Q: What does PET-OMat-S (machine-learned potential) give for tetragonal TiPbO₃ (remark: doubtful: it relaxed to a cell whose proportions differ from the given one's by over 8%)?
A: The cell volume per atom is 14 Å^3/atom.
Experiment gives TiPbO3 (P4mm) a volume of 12.66 Å³/atom (90 K, diffraction).

Q: What does rVV10 give for Sc₂Ge₂O₅ (P3̄m1)?
A: The cell volume per atom is 13 Å^3/atom.

Task: estimate the PBE result for CuPt-ordered GaInSb₂ (R3m).
Answer: bulk modulus 40 GPa

Q: What does rev-vdW-DF2 give for Te-I (+1.6% (0001) biaxial strain, out-of-plane dimension fixed)?
A: The lowest optical phonon frequency at Γ (imaginary shown as negative) is 81.10 cm⁻¹.

Task: estimate the PBEsol result for MnP-type FeP (Pnma).
Answer: unit-cell parameter a 5.103 Å, cell parameter along the b axis 3.008 Å, unit cell dimension c 5.716 Å, D_calc 6.572 g/cm^3 and mean NN distance 2.207 Å
Measurements on it find a = 5.197, b = 3.099, c = 5.794 Å (orthorhombic MnP-type, 300 K, Pnma setting, diffraction, on the paper's own axes) and a density of 6.07 g/cm³ (MnP type, 298 K).

Task: estimate the LDA result for RbGaCuAs2 (P-4m2) (at 8 GPa).
Answer: cell volume per atom 22 Å^3/atom

Task: estimate the PET-MAD-S 1.6 (machine-learned potential) result for Al₃PAsSb (Imm2).
Answer: bulk modulus 64 GPa

Task: estimate the PBEsol result for Zr2Ag (I4/mmm).
Answer: DOS near EF (about ±0.2 eV) 0.627 states/eV per atom and average Fermi velocity 4.157 10⁵ m/s

Q: What does PBE give for Sc₂LaSbO₆ (R32)?
A: The formation energy is -2.9 eV/atom.

Q: What does EAM (force field) give for NiPtFe₂ (Pmm2) ((010) biaxial strain, ε = -1.5%)?
A: The strain energy is 5.280 meV atom⁻¹ and the average of the two in-plane principal stresses (tension taken as positive) is -5.000 GPa.

Task: estimate the PBEsol result for VAg₄O₄ (I4̄) ((100) biaxial strain, ε = +0.5%).
Answer: cell volume per atom 14 Å^3/atom

Task: estimate the AM05 result for AlNb (Cmmm).
Answer: DOS near EF (about ±0.2 eV) 0.460 states/eV per atom and average Fermi velocity 5.432 10⁵ m/s

Task: estimate the PBEsol result for ZnMgO₂ (P3m1) ((0001) biaxial strain, ε = -1.5%).
Answer: me* 0.26 mₑ

Q: What does rev-vdW-DF2 give for ZrNbC₂ (P4/mmm)?
A: The DOS near EF (about ±0.2 eV) is 0.318 states/eV per atom.

Q: What does PBEsol give for cubic ZrO2 (Fm-3m)?
A: The ν_VRH is 0.311, the longitudinal sound velocity vl (polycrystalline) is 7.989 km s⁻¹, the isotropic aggregate VS is 4.187 km s⁻¹ and the elastic-constant Debye temperature TD is 630.0 K.
Experiment gives it a Poisson's ratio of 0.31 (cubic, 298 K). Experiment gives ZrO2 (phase not stated) a longitudinal speed of sound of 7020 m/s, or 7.02 km/s (ceramic, sample density 5.70 g/cm3) and a transverse speed of sound of 3660 m/s (ceramic, sample density 5.70 g/cm3).

Q: What does PBEsol give for W2MoSi6 (C222) (+3% biaxial strain in the (001) plane) (remark: without LO-TO splitting)?
A: The ω_max(Γ) is 423 cm⁻¹.